| crystal | symmetry | case | functional | calculated energy band gap [eV] | experiment |
|---|---|---|---|---|---|
| boron nitride | No. 216 | -1% uniaxial strain along [110] | GW (G0W0 from PBE) | 5.98 | unstrained BN (cubic, F-43m): band gap = 6.0 eV |
| CN2Ta2W | No. 156 | - | PBEsol | 0.00 | - |
| AuGa2 | No. 225 | +1.2% uniaxial strain along [001] | r2SCAN | 0.00 | unstrained AuGa2 (CaF2 type, Fm-3m): band gap = 0 eV (a metal, no gap) |
| NbMoN2 | Pmm2 | on the lattice of WMoN2 | PBEsol | 0.00 | - |
| perovskite potassium magnesium fluoride | No. 221 | - | HSE06@PBE | 9.53 | - |
| ordered Mg0.5Zn0.5O | No. 123 | - | PW91 | 1.49 | Mg0.5Zn0.5O (alloy): band gap = 4.5 eV (film) |
| zinc-blende ZnS | No. 216 | +2% biaxial strain in the (001) plane | mBJ | 3.64 | unstrained ZnS (sphalerite, F-43m): band gap = 3.7 eV (0 K) |
| rock-salt LiCl | Fm-3m | at 2 GPa | GW (G0W0 from PBE) | 9.46 | LiCl (Fm-3m) at ambient pressure: band gap = 9.4 eV |
| Al2Cu | Immm | - | LDA (VWN)+SOC | 0.00 | Al2Cu (Al2Cu type, I4/mcm): band gap = 0 eV (a metal, no gap) |
| antifluorite sodium selenide | No. 225 | +1% biaxial strain in the (111) plane | PBE0@PBE | 3.58 | - |
| magnesium silicide | No. 225 | - | HSE06 | 0.57 | band gap = 0.77 eV (cubic) |
| Zr2N2S | P-3m1 | at 2 GPa | WC | 0.53 | Zr2N2S (P63/mmc): optical gap = 2.9 eV (film, nanostructure, 99 nm, ellipsometry) |
| chalcopyrite-type LiN2P | - | - | r2SCAN | 4.38 | - |
| cubic boron arsenide | No. 216 | -1.2% biaxial strain in the (001) plane | LDA | 0.98 | unstrained BAs (zincblende, F-43m): band gap = 1.82 eV |
| calcium bromide | No. 225 | - | PBE+SOC | 3.80 | - |
| alpha-cesium chloride | No. 221 | - | PBE+D3(BJ) | 5.21 | band gap = 8.2 eV |
| CdHgS2 | P3m1 | - | PBE0@PBE | 1.81 | - |
| zinc-blende boron phosphide | - | -4.5% biaxial strain in the (111) plane | PBE0 | 2.27 | unstrained BP (adamantine, F-43m): band gap = 2.0 eV (300 K) |
| cubic gallium arsenide | - | - | PBEsol | 0.42 | band gap = 1.43 eV (sphalerite, at Γ) |
| InPS4 | No. 82 | - | AM05 | 2.40 | band gap = 3.44 eV |
| gahnite (zinc aluminate) | - | at 3 GPa | HSE06@PBE | 6.08 | - |
| AuIn2 | No. 225 | +1% uniaxial strain along [001] | PBE | 0.00 | unstrained AuIn2 (Fm-3m): band gap = 0 eV (a metal, no gap) |
| elpasolite F6InK2Na | - | - | HSE06 | 7.65 | - |
| potassium nitrate | No. 160 | at 4 GPa | PBEsol | 2.99 | - |